Simulation summary

When a 2D sheet of Th2S2SeH2 in R-3m (thickness of 3 layers) is calculated with HSE06+D3(BJ), the theoretical energy band gap is 3.55 eV. When In2Rh in Fm-3m is calculated with LDA+SOC, the theoretical energy band gap is 0.00 eV. We ran GW (G0W0 from HSE06) on Mg2NiO4 in Cmmm and found that its theoretical energy band gap is 3.92 eV. We ran evGW0@r²SCAN on SbSeCl in P3m1 and found that its theoretical energy band gap is 1.62 eV. When Sn2Pd4MgSr in R-3m is calculated with GGA-PBEsol, the theoretical energy band gap is 0.00 eV. We ran GGA-PBEsol on Pt3Mn in P6_3/mmc and found that its theoretical energy band gap is 0.00 eV. When In6Y2La in P6/mmm is calculated with HSE, the theoretical energy band gap is 0.00 eV. We ran r²SCAN on Zn2CdPbSe4 in I-4 and found that its theoretical energy band gap is 1.19 eV. We ran r²SCAN+SOC on silver(I) nitrate in P2_12_12 and found that its theoretical energy band gap is 2.47 eV. We ran r²SCAN on a caesium lead iodide(110) slab in Cmcm (9.0 Å thick film) and found that its theoretical energy band gap is 2.90 eV. We ran HSE on Cd3Mg3SeSTe4 in Cm and found that its theoretical energy band gap is 2.01 eV. When the (100) surface of NbPd8 in I4/mmm (8.2 Å film) is calculated with HSE, the theoretical energy band gap is 0.00 eV. We ran HSE on an AlAu2(100) slab in Pnma (10.2 Å thick film) and found that its theoretical energy band gap is 0.00 eV. As measured, bulk AlAu2 (phase not stated) has a band gap of 0 eV (metallic, no gap). When a (10-10) slab of beryllium nitride (≈7-Å-thick layer) is calculated with HISS, the theoretical energy band gap is 4.35 eV. We ran TASK on the (0001) surface of Rh3Pt in P63/mmc (4.4 Å film) and found that its theoretical energy band gap is 0.00 eV. When an InTiHfN(10-10) slab in P-3m1 (8.2 Å thick film) is calculated with HSE12, the theoretical energy band gap is 0.00 eV. When B2 thorium monoantimonide is calculated with r²SCAN, the theoretical energy band gap is 0.00 eV. When Al2CuCo2 in I4/mmm is calculated with r²SCAN, the theoretical energy band gap is 0.00 eV. We ran HSE on an Al5Cu4Ni(101) slab in P4/mmm (5.8 Å thick film) and found that its theoretical energy band gap is 0.00 eV. When Pb5Ba3O8 in I4mm is calculated with HSE06+D3, the theoretical energy band gap is 2.38 eV. When SrHSBr in P63mc is calculated with HSE12s, the theoretical energy band gap is 5.21 eV. We ran HSEsol on an In3Cu(010) slab in P2_1/m (15.8 Å thick film) and found that its theoretical energy band gap is 0.00 eV. We ran HSE on a Sn2Ir2Zn(10-11) slab in P-3m1 (12.4 Å thick film) and found that its theoretical energy band gap is 0.00 eV. We ran HSE on a GdFeO3-type RhBiO3(001) slab (5.3 Å thick film) and found that its theoretical energy band gap is 1.76 eV. Experimentally, bulk RhBiO3 (Pnma) has a band gap of 1.3 eV (powder, diffuse reflectance).